DFT results

Compound  Symmetry  Theory  Birefringence  Refractive index  lab value
AlLa4O12Sc3  P21/c, no. 14  r2SCAN, of the electrons alone, at long wavelengths  0.036  2.139  -
NdO6TaTi  Pna21, no. 33  r2SCANh, of the electrons alone, at long wavelengths  0.122  2.207  -
AlH2MoO4  P21, no. 4  HSE06, on the structure from r2SCAN+U, of the electrons alone, at long wavelengths  0.044  1.984  -
Cu2Ti3O8  C2/m  HSE06, on the structure from r2SCAN+U, of the electrons alone, at long wavelengths  0.273  2.239  -
In3TaSe4  I-43m  B3LYP, of the electrons alone, at long wavelengths  0.000  2.592  -
Li2MoO6Ti  R3, no. 146  r2SCANh, of the electrons alone, at long wavelengths  0.124  2.230  -
La6O10  P-31m, no. 162  r2SCAN, of the electrons alone, at long wavelengths  0.002  2.081  -
Ac2O4Sr  I-42d, no. 122  r2SCAN, of the electrons alone, at long wavelengths  0.005  2.076  -
AlC2LiN4  Pbcn, no. 60  B3LYP, of the electrons alone, at long wavelengths  0.516  1.834  -
SrGa2As2O  P63mc  r2SCANh, of the electrons alone, at long wavelengths  0.522  2.778  -
NaFe3(SO4)2(OH)6  C2  PBEsol+U, of the electrons alone, at long wavelengths  0.211  1.957  NaFe3(SO4)2(OH)6 (natrojarosite, R-3m): refractive index 1.832 (at 589 nm, in the basal plane)
wurtzite CSi  -  r2SCANh, of the electrons alone, at long wavelengths  0.062  2.529  refractive index 2.6686 (2H, at 500 nm); CSi (moissanite, P63mc): size of the birefringence 0.043 (synthetic)
Zr4TaN7  C2/m  HSE06, of the electrons alone, at long wavelengths  0.484  3.231  -
Br3NaSn  R3c, no. 161  r2SCAN, of the electrons alone, at long wavelengths  0.000  2.030  -
La2MoO6  I41/acd, no. 142  r2SCANh, of the electrons alone, at long wavelengths  0.015  2.003  -
MoSe2  R3m, no. 160  HSE06+D3, of the electrons alone, at long wavelengths  1.115  3.678  MoSe2 (2H, P63/mmc): refractive index 4.83 (at 750 nm, Kramers-Kronig reflectivity); MoSe2 (layered, uniaxial, P63/mmc): size of the birefringence 1.44 (at 1550 nm, optically negative, spectroscopic ellipsometry)
zinc-blende AsGa  F-43m, no. 216  r2SCAN, of the electrons alone, at long wavelengths  0.000  3.412  refractive index 3.3 (zincblende, 300 K)
NbWO5  P4/n  HSE06, on the structure from r2SCAN+U, of the electrons alone, at long wavelengths  0.487  2.340  -
BGa3N4  Cm, no. 8  HSE06, of the electrons alone, at long wavelengths  0.044  2.266  -
CaCl2  Fm-3m, no. 225  PBE0, of the electrons alone, at long wavelengths  0.000  1.690  CaCl2 (phase not stated): refractive index 1.52 (orthorhombic)
Na8Li(CN2)3(N3)3  P4/mmm  r2SCAN, of the electrons alone, at long wavelengths  0.009  1.616  -
O7SeTe2  Pmn21, no. 31  r2SCAN, of the electrons alone, at long wavelengths  0.024  1.993  -
O5Si2Zn  Pnnm, no. 58  r2SCAN, of the electrons alone, at long wavelengths  0.034  1.715  -
O6UW  P21/c, no. 14  r2SCAN+U, of the electrons alone, at long wavelengths  0.193  1.970  -
BSb  F-43m  HSEsol, of the electrons alone, at long wavelengths  0.000  3.178  -
KAl11O17  P63/mmc  r2SCAN, of the electrons alone, at long wavelengths  0.030  1.646  refractive index 1.64 (beta alumina, at 589 nm, along c)
CdTe2Tl2  Ibam, no. 72  r2SCANh, of the electrons alone, at long wavelengths  0.035  3.085  -
O7Y2Zr2  P-1, no. 2  r2SCAN, of the electrons alone, at long wavelengths  0.024  2.066  -
MnN2Si  Pna21, no. 33  HSE06, on the structure from r2SCAN, of the electrons alone, at long wavelengths  0.023  2.261  -
Ba5Hf4S13  I4/mmm  HSEsol, of the electrons alone, at long wavelengths  0.068  2.632  -
NpO6W  R-3, no. 148  HSE06, on the structure from r2SCAN+U, of the electrons alone, at long wavelengths  0.056  2.478  -
B3GdO6  R-3c, no. 167  HSE06, on the structure from r2SCAN, of the electrons alone, at long wavelengths  0.130  1.616  -